First-principles data

In the lab, LiI (Fm-3m) shows a band gap of 5.9 eV. RS-DDH gives trigonal lithium iodide (LiI) [P-3m1] a computed E<sub>gap</sub> of 6.45 eV.
evGW@r²SCAN gives triclinic Al<sub>4</sub>S<sub>2</sub>Te<sub>3</sub>Se [P1] a computed E<sub>gap</sub> of 3.87 eV.
HSE03 gives monoclinic RbSiH<sub>2</sub> [C2] (+2% biaxial strain in the (100) plane, other dimensions held) a computed E<sub>gap</sub> of 2.64 eV.
HSE06 predicts that monoclinic In<sub>3</sub>AlN<sub>2</sub>P<sub>2</sub> [Cm] has a computed E<sub>gap</sub> of 0.32 eV.
HSE06 gives trigonal LaZrCu<sub>2</sub>Sb<sub>2</sub> [P-3m1] (on the lattice of LaZrPd2Sb2) a computed E<sub>gap</sub> of 0.00 eV.
B1WC predicts that monoclinic CdZn<sub>3</sub>S<sub>2</sub>Te<sub>2</sub> [Pm] has a computed E<sub>gap</sub> of 1.34 eV.
HSE06 gives orthorhombic SrLaSi<sub>2</sub> [Cmcm] a computed E<sub>gap</sub> of 0.00 eV.
When Ti3C2Ge (P63/mmc) is measured, the band gap is 0 eV (MAX phase, a metal, no gap). r²SCAN+rVV10 predicts that Ti<sub>3</sub>C<sub>2</sub>Ge MAX phase has a computed E<sub>gap</sub> of 0.00 eV.
HSE06 predicts that tetragonal Li<sub>2</sub>BaAsP [I4mm] has a computed E<sub>gap</sub> of 0.85 eV.
HSE06 predicts that orthorhombic Cu<sub>2</sub>SnTe<sub>3</sub> [Imm2] (+2% biaxial strain in the (010) plane) (remark: doubtful) has a computed E<sub>gap</sub> of 0.24 eV.
As measured, In0.5Al0.5P (zincblende random alloy, F-43m) has a smallest direct gap of 2.6 eV (film, low-temperature optical absorption). DSH gives CuPt-ordered InAlP2 [R3m] a computed E<sub>gap</sub> of 2.12 eV.
PBEsol predicts that orthorhombic TiNbGaAl [Pmmm] (-1% biaxial strain in the (100) plane) has a computed E<sub>gap</sub> of 0.00 eV.
When unstrained CdSiP2 (I-42d) is measured, the band gap is 2.2 eV. r²SCAN+D3(BJ) predicts that tetragonal cadmium silicon phosphide (CdSiP<sub>2</sub>) [I-42d] (+2% biaxial strain in the (100) plane, other dimensions held) has a computed E<sub>gap</sub> of 1.74 eV.
HSEsol+SOC gives hexagonal Y<sub>2</sub>Ni<sub>2</sub>Te [P-6m2] (+2% biaxial strain in the (0001) plane, other dimensions held) a computed E<sub>gap</sub> of 0.00 eV.
HSE06 gives MoPt2-type WPt<sub>2</sub> (-2.25% uniaxial strain along [100], other dimensions held) a computed E<sub>gap</sub> of 0.00 eV.
PBE0@PBE predicts that cubic rubidium silver bismuth chloride (Rb<sub>2</sub>AgBiCl<sub>6</sub>) [Fm-3m] (on the lattice of Cs2AgBiCl6) has a computed E<sub>gap</sub> of 3.60 eV.